DFT results

AM05 run on Ru5Rh in P-3m1, -2.4% biaxial strain in the (0001) plane finished: electronic density of states near the Fermi level (within about 0.4 eV) = 0.867 states/eV per atom, ΔE vs. the undeformed cell = 36.46 meV atom⁻¹, mean in-plane stress (negative in compression) = -19.39 GPa
DFT (PBE) run on ordered ReS0.5Se1.5, 2D form, on the lattice of W2SSe3 (remark: doubtful) finished: work function φ = 4.3 eV
PET-MAD-S 1.6 (machine-learned potential) run on Li3Sn2Bi2 in C2/m finished: min. optical phonon freq. at Γ (imag. as negative) = -88.67 cm^-1
PET-OMAD-S+D3(BJ) (machine-learned potential) run on Hg6S5Se in P-4m2 (remark: without LO-TO splitting) finished: highest-frequency Γ mode without LO–TO splitting = 276 cm^-1
HSE06 hybrid DFT run on Ca3BiPO8 in R3m finished: calculated smallest valence-to-conduction band gap at the same k-point = 3.153 eV
SevenNet-l3i5 (machine-learned potential) run on La2NiZrO6 in P4/mmm finished: min. optical phonon freq. at Γ (imag. as negative) = -163.7 cm^-1
SevenNet-0 (machine-learned potential) run on AgCuPdSn in Pm, +2.4% biaxial strain in the (100) plane finished: ΔE vs. the undeformed cell = 5.146 meV atom⁻¹, mean in-plane stress (negative in compression) = 2.011 GPa
r2SCAN meta-GGA run on GeSnS2Se2, 2D form, -2.4% uniaxial strain along a shortest lattice vector finished: electron affinity χ = 5.6 eV
PET-OMat-S (machine-learned potential) run on CoPtCu in P3m1, +4.5% biaxial strain in the (0001) plane, other dimensions held finished: ΔE vs. the undeformed cell = 65.51 meV atom⁻¹, mean in-plane stress (negative in compression) = 15.63 GPa
PBE+D3(BJ) run on ordered W0.5Mo0.5Te2 in P21/m, +3% uniaxial strain along [100] finished: longest Mo–neighbour distance in the first coordination sphere = 2.937 Å, mean transverse strain ε_trans = -0.955 %
rev-vdW-DF2 run on C (carbon) in Ia-3 finished: average volume per atom = 6 Å³/atom [measured: C (Fd-3m): volume = 5.67 Å³/atom (293 K, diffraction)]
PET-OMat-S (machine-learned potential) run on Ca4Sc2Mn2O11 in P4/mmm (remark: not the ground state) finished: average volume per atom = 12 Å³/atom
HSE06@PBE run on β-lithium sulfate in P21/c, -1% uniaxial strain along [010] finished: calculated bandgap = 7.9 eV
revTPSS run on PbSi4Ge5 in I-4m2, -1% biaxial strain in the (001) plane finished: calculated bandgap = 0.0 eV
DFT (PBEsol) run on ordered Zr0.5Ti4.5Ge3 in Amm2 finished: electronic density of states near the Fermi level (within about 0.4 eV) = 0.718 states/eV per atom
GFN1-xTB (tight binding) run on GaAs (gallium arsenide) in Fm-3m, on the lattice of InAs (remark: without LO-TO splitting) finished: highest-frequency Γ mode without LO–TO splitting = 107 cm^-1 [measured: unstrained GaAs (F-43m): highest zone-centre phonon = 267.5 cm⁻¹ (zone-centre TO phonon)]